DFT results

With HSE06@PBE, we obtain for the (11$\bar{2}$0) GeSi$_{3}$ surface (space group R3m) (7.8 Å film with H-terminated surfaces) an EA of 3.20 eV. Calculations on a neutral Si vacancy (site 2 of 3) in HfSiC2 (space group P3m1) (36-atom cell) with RPBE yield a calculated highest occupied to lowest unoccupied eigenvalue gap of 0.000 eV. With PET-OMat-S (machine-learned potential), we obtain for the (110) B2 CuZn surface (8.2 Å thick film) a surface formation energy of 1.10 J/m2. With DFT (PBEsol), we obtain for the (11$\bar{2}$0) Ga$_{2}$AlN$_{3}$ surface (space group P3m1) (6.3 Å thick film) an EA of 3.94 eV. With rVV10, we obtain for V$_{2}$Sn$_{2}$S$_{6}$TeSe (space group P3m1) a volume of 22.8 Å³ per atom. With DFT (PBE), we obtain for NaLiAg$_{2}$Cl$_{4}$ (space group Pmm2) an electron effective mass of 0.39 m_0. With DFT (PBEsol), we obtain for the (11$\bar{2}$0) InGaPSb surface (space group P3m1) (6.3 Å thick film) a VBM depth below vacuum of 5.10 eV. Calculations on the (010) TaNbAsP surface (space group Imm2) (5.1 Å thick film) with DFT (PBE) yield a density of electronic states g(E) within roughly 0.2 eV on either side of the Fermi level of 0.928 states/eV per atom. With HSEsol, we obtain for 1T-SnSe2 (space group P-3m1) a calculated band gap of 0.86 eV. Experimentally, SnSe2 (P-3m1) has a band gap of 1.0 eV (1T layered hexagonal (trigonal), optical absorption). With r2SCAN+D3(BJ), we obtain for a two-dimensional crystal of WMoS$_{3}$Se (space group Cm) (1-layer-thick film) (remark: doubtful) a VBM depth below vacuum of 6.05 eV. Calculations on a Cd-on-Li substitution (Cd$_{Li}$) (next to 4 Ga and 4 Li) in Li$_{2}$AuGa (space group F$\bar{4}$3m) (substituted fraction x = 1/16) with DFT (PBE) yield a density of electronic states g(E) within roughly 0.4 eV on either side of the Fermi level of 0.299 states/eV per atom. With DFT (PBEsol), we obtain for Sn$_{4}$SiGe$_{3}$O$_{16}$ (space group Immm) a hole conductivity effective mass (directional harmonic mean) of 1.355 m_0, a G$_{VRH}$ of 110.2 GPa, a Hill Young's modulus E$_{H}$ of 282.8 GPa, a maximum phonon frequency at Γ (simulation cell) of 788.7 1/cm and an enthalpy of mixing ΔH$_{mix}$ from the Cmmm end members SnGeO$_{4}$ and SnSiO$_{4}$ of 2.591 meV atom⁻¹. Calculations on a neutral missing Te atom (v$_{Te}$) in CdTe (space group P3m1) (Cd-rich environment, 36 atoms per supercell) with MACE-MPA-0 (machine-learned potential) yield a defect formation energy of 1.62 eV. With DFT-LDA, we obtain for a two-dimensional crystal of 1T-TiSe$_{2}$ (space group P$\bar{3}$m1) (1-layer-thick film) a work function Φ of 5.43 eV. With r2SCAN+D4, we obtain for the (11$\bar{2}$0) HgZnTe$_{2}$ surface (space group R3m) (6.7 Å thick film) a VBM depth below vacuum of 5.29 eV. With r2SCAN+rVV10, we obtain for a Ga-on-Al substitution (Ga$_{Al}$) (site 5 of 6) in Ti$_{2}$CoAl$_{3}$ (space group Pmm2) (16.7% Ga substitution) a density of electronic states g(E) within roughly 0.4 eV on either side of the Fermi level of 0.577 states/eV per atom, an electron spin polarization in an energy window around E$_{F}$ of -8.26 %, a total spin magnetic moment of the cell of 3.783 Bohr magnetons and a maximum local spin moment of 1.552 Bohr magnetons.